Computed values

| Formula | Space group | System | Functional | Remark | Result | lab value |
|---|---|---|---|---|---|---|
| AlC4SiTi6 | P-6m2 | (0001)-plane biaxial strain: +3% | PET-OMat-S (machine-learned potential) | - | cell volume per atom 13.0 A^3/atom | - |
| Cu2Fe | Fm-3m | - | DFT (r2SCAN) | - | computed band gap 0.00 eV | - |
| rocksalt potassium bromide | - | - | GW (G0W0 from LDA) | - | computed band gap 6.94 eV | band gap = 7.5 eV (NaCl structure, approximate value) |
| manganese disulfide (MnS2) | Pnnm | (001)-plane biaxial strain: +1.5% | SevenNet-l3i5 (machine-learned potential) | - | energy relative to the unstrained structure 3.581 meV atom⁻¹; average in-plane stress (σxx + σyy)/2 (tensile > 0) 2.517 GPa | - |
| Cd2SSe | Pmn21 | - | DFT (PBEsol) | - | computed Eg (direct) 0.782 eV | - |
| ordered ZnCl1.5Br0.5 | P3m1 | - | PBE+D3(BJ) | without LO-TO splitting | maximum zone-center phonon frequency (no LO-TO splitting) 265 cm-1 | - |
| vacancy-ordered double perovskite cesium hexachlorostannate | - | - | DFT (PBE) | - | G_VRH 4.23 GPa; aggregate Young's modulus Y (VRH) 10.82 GPa; C11 12.77 GPa; C12 5.94 GPa; C44 4.87 GPa | - |
| CoFeSn2 | P6/mmm | (0001)-plane biaxial strain: +2.4% | DFT (PBE) | - | strain along the (0001) plane normal -1.108 % | - |
| ZrSn3S8 | R-3m | +2.4% uniaxial strain along [0001] | DFT (PBEsol) | - | a-axis lattice constant 7.298 Å; unit-cell edge length c 18.32 Å; ρ 4.148 g cm⁻³; average distance from each atom to its closest neighbor 2.573 Å; shortest Zr nearest-neighbour distance 2.589 Å; distance from Zr to its farthest first-shell neighbor 2.589 Å | - |
| MgMn6Sn6 | P6/mmm | - | DFT (PBEsol) | - | density of states N(E) averaged over approximately EF ± 0.4 eV 0.606 states/eV per atom; near-EF spin polarization -29.88 %; maximum spin magnetic moment on a single atom 2.291 μ_B | ordered moment = 2.32 μB (powder, for Mn, 2 K, neutron diffraction) |
| SnBiSbSe4 | R3m | -2% uniaxial strain along [0001] | DFT (PBEsol) | - | density of states N(E) averaged over approximately EF ± 0.2 eV 0.296 states/eV per atom; energy relative to the unstrained structure 1.073 meV atom⁻¹; σ_uniaxial (tensile > 0) -0.619 GPa | - |
| Cu3Ir | I4/mmm | - | DFT-LDA | - | density of states N(E) averaged over approximately EF ± 0.2 eV 0.803 states/eV per atom; mean magnitude of the group velocity on the Fermi surface 2.363 10⁵ m/s | - |
| CuNaS4Y2 | Cmcm | under uniaxial strain of +1.5% in the [001] direction | DFT (PBEsol) | - | computed band gap 0.85 eV | - |
| HgInNi3 | P63/mmc | - | DFT (PBE) | - | net magnetic moment μ 0.00 Bohr magnetons per atom | - |
| HfMo3N6W2 | P-3m1 | - | revPBE | - | density of states N(E) averaged over approximately EF ± 0.4 eV 0.393 states/eV per atom | - |
| Mo2PS2 | R-3m | under 4.5 GPa | PBE+D3(BJ) | - | density of states N(E) averaged over approximately EF ± 0.2 eV 0.645 states/eV per atom | - |
| MgZnO2 | Pmn21 | -3% uniaxial strain along [010] | DFT (PBE) | - | distance from O to its farthest first-shell neighbor 2.016 Å; strain averaged over the two transverse directions 1.016 % | - |
| PbS2Zn | R-3m | - | DFT (PBEsol) | - | bulk modulus K 83 GPa | - |
| rock-salt LuS | Fm-3m | - | r2SCAN+D3(BJ) | - | density of states N(E) averaged over approximately EF ± 0.2 eV 0.397 states/eV per atom; mean magnitude of the group velocity on the Fermi surface 9.756 10⁵ m/s | - |
| As7BIn6 | R3m | - | PET-MAD-S 1.6+D3(BJ) (machine-learned potential) | - | C44 24.59 GPa; polycrystalline Poisson's ratio ν (Hill average) 0.322; calculated Vickers hardness (empirical relation) 3.668 GPa; longitudinal wave velocity of the polycrystalline aggregate 4.066 km s⁻¹; transverse elastic wave velocity in the polycrystal 2.084 km s⁻¹; Debye temperature (elastic) 234.7 K | - |
| zincblende Si0.5Ge0.5 | - | under 4 GPa | vdW-DF-C09 | - | bulk modulus K 96 GPa | - |
| InAlNSb | P3m1 | - | PBE+D3(BJ) | - | E_form -0.01 eV atom⁻¹ | - |
| AsGaInP | R3m | (0001)-plane biaxial strain: +2.4% | PET-MAD-S 1.6 (machine-learned potential) | - | energy relative to the unstrained structure 10.90 meV atom⁻¹; average in-plane stress (σxx + σyy)/2 (tensile > 0) 2.904 GPa | - |
| lithium formate monohydrate (LiCH3O3) | - | - | r2SCAN+D3(BJ) | - | a-axis lattice constant 9.895 Å; unit-cell edge length c 4.779 Å; ρ 1.576 g cm⁻³; average distance from each atom to its closest neighbor 1.197 Å; shortest O nearest-neighbour distance 0.980 Å; distance from O to its farthest first-shell neighbor 1.257 Å | a = 9.974, b = 6.41, c = 4.833 Å (single crystal, 110 K, high-resolution single-crystal X-ray diffraction, on the paper's own axes) |
| B3GaN2P2 | Pmm2 | - | PBE+D3(BJ) | - | ρ 2.932 g cm⁻³; average distance from each atom to its closest neighbor 1.615 Å; a-axis lattice constant 3.033 Å; unit-cell edge length c 5.352 Å; ⟨d⟩ from the Ga site to its 2 NNs 1.777 Å | - |
| Zn2SeTe | P3m1 | - | Stillinger-Weber (force field) | - | C44 28.31 GPa; polycrystalline Poisson's ratio ν (Hill average) 0.316; longitudinal wave velocity of the polycrystalline aggregate 4.724 km s⁻¹; transverse elastic wave velocity in the polycrystal 2.449 km s⁻¹; Debye temperature (elastic) 276.8 K | - |
| InGaO3 | P63/mmc | - | DFT (r2SCAN) | - | computed Eg (direct) 2.460 eV | InGaO3 (β-Ga2O3 type, C2/m): band gap = 3.3 eV (approximate) |
| S2Te2TiW | P-6m2 | - | rVV10 | - | density of states N(E) averaged over approximately EF ± 0.2 eV 0.685 states/eV per atom | - |
| Fe4O12SeTe | Cmmm | - | HSEsol | - | net magnetic moment μ 0.22 Bohr magnetons per atom | - |
| Mg2ZnO3 | P-3m1 | +2% biaxial strain in the (0001) plane, other dimensions held | GW (G0W0 from PBE) | - | computed Eg (direct) 5.268 eV | - |
| ordered TlCl0.5I0.5 | - | ultrathin sheet, +6% in-plane biaxial strain | DFT-LDA | - | lowest optical phonon frequency at Γ (imaginary shown as negative) -57.19 cm-1 | - |
| SbTe | Fm-3m | - | DFT (r2SCAN) | doubtful: it includes the strain energy of another functional's geometry | E_form 0.05 eV atom⁻¹ | - |